[r2SCAN meta-GGA] fcc titanium: density of states within about 0.2 eV of the Fermi level = 1.570 states/eV per atom, mean Fermi velocity = 3.466 10⁵ m/s, energy relative to the hcp structure = 70.89 meV/atom
[MACE-MPA-0+D3(BJ) (machine-learned potential)] InGa2AlS6 (Cm, monoclinic): volume = 20.1 Å³ per atom
[DFT (PBEsol)] Sc2Fe17C3 (R-3m, rhombohedral): net magnetic moment = 1.31 μB per atom
[DFT-LDA] HgBa2CuO4 (P4/mmm, tetragonal), biaxially strained by +3% in the (001) plane: lowest optical phonon at the zone centre (negative if imaginary) = 56.97 cm⁻¹
[DFT-LDA] Cd4SeTe3 (C2/m, monoclinic): volume = 24.7 Å³ per atom
[DFT (PBEsol)] Ga8P5Bi2Sb (R3m, rhombohedral): volume = 23.8 Å³ per atom
[PET-OMAD-S (machine-learned potential)] AlB2-type MgB2 (P6/mmm), +1.5% uniaxial strain along [1-100] (remark: without LO-TO splitting): highest zone-center phonon frequency = 741 cm⁻¹
[SevenNet-0 (machine-learned potential)] BaSnO2 (R3m) (remark: without LO-TO splitting): highest zone-center phonon frequency = 441 cm⁻¹
[DFT-LDA] PbF2 (Fm-3m): shear modulus (Hill average) = 25.33 GPa, Young's modulus (Hill average) = 69.34 GPa, elastic constant C11 = 123.7 GPa, elastic constant C12 = 70.02 GPa, elastic constant C44 = 24.39 GPa [expt.: shear modulus = 22.7 GPa (β), Young's modulus = 60.6 GPa (β), C11 = 88.8 GPa (cubic, single crystal, 300 K), C12 = 47.2 GPa (cubic, single crystal, 300 K), C44 = 20.84 GPa (single crystal, single-crystal elastic measurement)]
[DFT (PBEsol)] Y6NiI10 (P-1, triclinic), uniaxially strained by +0.75% along [001]: longest distance from Y to its first shell of neighbours = 2.640 Å, mean transverse strain = -0.112 %
[PET-OMAD-S (machine-learned potential)] Ti3VSi4 (Pmmm, orthorhombic): volume = 13.8 Å³ per atom
[rev-vdW-DF2] Ru3HgC (Pm-3m), -1% uniaxial strain along [110] (remark: doubtful): volume = 13.6 Å³ per atom
[PBE+U] FeZn4O5 (P1, triclinic): lattice constant a = 3.302 Å, lattice constant b = 3.302 Å, lattice constant c = 26.62 Å
[DFT (PBEsol)] Al4SeS3 (Pm, monoclinic): hole mass (harmonic mean over directions) = 0.853 m_e, shear modulus (Hill average) = 15.11 GPa, Young's modulus (Hill average) = 39.01 GPa, Poisson's ratio (Hill average) = 0.291, longitudinal speed of sound in a polycrystal = 4.526 km/s
[DFT (PBEsol)] Sn2GeSiO8 (I-4, tetragonal): volume = 10.1 Å³ per atom
[DFT (PBEsol)] Sr2PbZrO6 (P4/mmm, tetragonal) (remark: without LO-TO splitting): highest zone-center phonon frequency = 749 cm⁻¹
[HSE06@PBE] InGa3Se3S (P3m1, trigonal), biaxially strained by +2% in the (0001) plane: calculated band gap = 0.89 eV
[DFT (PBE)] indium(II) telluride (InTe), ultrathin sheet: electron affinity = 4.11 eV
[PBE+SOC] WO3 (P4/nmm), -1.5% biaxial strain in the (100) plane, other dimensions held: mean electron effective mass = 0.24 electron masses [expt.: unstrained WO3 (P21/c): electron mass = 0.9 m_e (298 K, approximate value)]
[DFT-LDA] Ta3Mo2C5 (Immm), +2% biaxial strain in the (100) plane: density of states within about 0.2 eV of the Fermi level = 0.456 states/eV per atom
[DFT-LDA] Pb7GeO8 (Cm): mean electron effective mass = 0.36 electron masses
[optB88-vdW] GeSSe (P3m1, trigonal) (remark: doubtful: so small a gap may close between the k-points): calculated band gap = 0.04 eV
[PET-OMAD-S+D3(BJ) (machine-learned potential)] BiSbTe3, sheet, +1.5% biaxial strain in its plane: energy relative to the unstrained cell = 2.481 meV/atom, mean in-plane stress, positive in tension = 0.836 N/m
[DFT-LDA] TiMg (R-3m, rhombohedral): mean Fermi velocity = 2.928 10⁵ m/s